Formula	Symmetry	Case	Functional	Remark	Result	experiment
Ga2NAs	R3m	-	r2SCAN	-	mean atomic volume 16.8 Å³/atom	-
CuGaPCl	R3m	-	HSE06	-	calculated Eg^dir 2.551 eV	-
WP	P63mc	-	PET-MAD-S 1.6 (machine-learned potential)	-	modulus of rigidity (Hill average) 16.10 GPa; VRH Young's modulus 46.25 GPa; elastic constant C11 128.2 GPa; elastic constant C12 75.33 GPa; elastic constant C13 125.3 GPa; elastic constant C33 385.1 GPa	-
WMo7N8	P3m1	-	MACE-MPA-0 (machine-learned potential)	-	bulk modulus B 369 GPa	-
Sb2Se2Te	-	free-standing 2D crystal	HSE06	doubtful	electron affinity 4.02 eV	-
WMoTe4	P-6m2	-0.8% (0001) biaxial strain	LDA	-	mean atomic volume 23.5 Å³/atom	-
K2CuFeH6	P4/mmm	-	AM05	-	formation enthalpy 0.07 eV per atom	-
Sn2TiNbO6	P4/mmm	-	LDA	-	calculated band gap 0.00 eV	-
LiKBr2	P4/mmm	-	PET-MAD-S 1.6 (machine-learned potential)	-	mean atomic volume 26.5 Å³/atom	-
PbSnSTe	R3m	+1.2% (0001) biaxial strain	PBE	-	mean atomic volume 30.6 Å³/atom	-
TiVCr2C2	P4mm	-	SevenNet-0 (machine-learned potential)	-	minimum optical phonon frequency ω_min at the Γ point (imaginary modes negative) 101.6 cm-1	-
W2MoO9	P4/mmm	-	PBE	-	unit cell dimension a 3.830 Å; lattice constant c 11.49 Å; ρ 5.988 g cm⁻³; mean NN distance 1.914 Å	-
V3Se4S2	-	free-standing 2D crystal	PBEsol	-	calculated band gap 0.00 eV	-
rock-salt AgF	Fm-3m	+1.5% (001) biaxial strain	WC	doubtful	near-Fermi-level density of states (DOS, window half-width ≈ 0.2 eV) 0.183 states/eV per atom	-
FePtGe2	P21	+2.4% biaxial strain in the (001) plane	PET-OMat-S (machine-learned potential)	-	mean atomic volume 15.0 Å³/atom	-
β-BeO	-	-2% (001) biaxial strain	PBEsol	-	lattice strain perpendicular to the (001) planes 1.116 %	-
LaYGa2O6	R32	at 10 GPa	PBE	-	volume change -5.246 %	-
B1 RbI	-	1 GPa	PBE	-	mean atomic volume 48.4 Å³/atom	RbI (Fm-3m) at ambient pressure: volume = 49.21 Å³/atom (diffraction)
TiNiGePb	Pmn21	-	optB88-vdW	-	formation enthalpy -0.18 eV per atom	-
ReCu	P4/mmm	-	PET-OMAD-S (machine-learned potential)	-	formation enthalpy 0.36 eV per atom	-
SrSbFeMnO6	R3	-	PBE	-	ρ 5.700 g cm⁻³; mean NN distance 2.035 Å; unit cell dimension a 5.565 Å; lattice constant c 13.56 Å; average nearest-neighbor distance at the 6-coordinate Sb site 2.336 Å	-
SnNi2P2	Cmcm	-	PBE	-	net magnetization 0.00 μ_B/atom	-
Li6AsPO8	P23	-	PBEsol	-	mean atomic volume 9.9 Å³/atom	-
PbSi5C3Ge3	Cm	-	PBEsol	-	formation enthalpy 0.25 eV per atom	-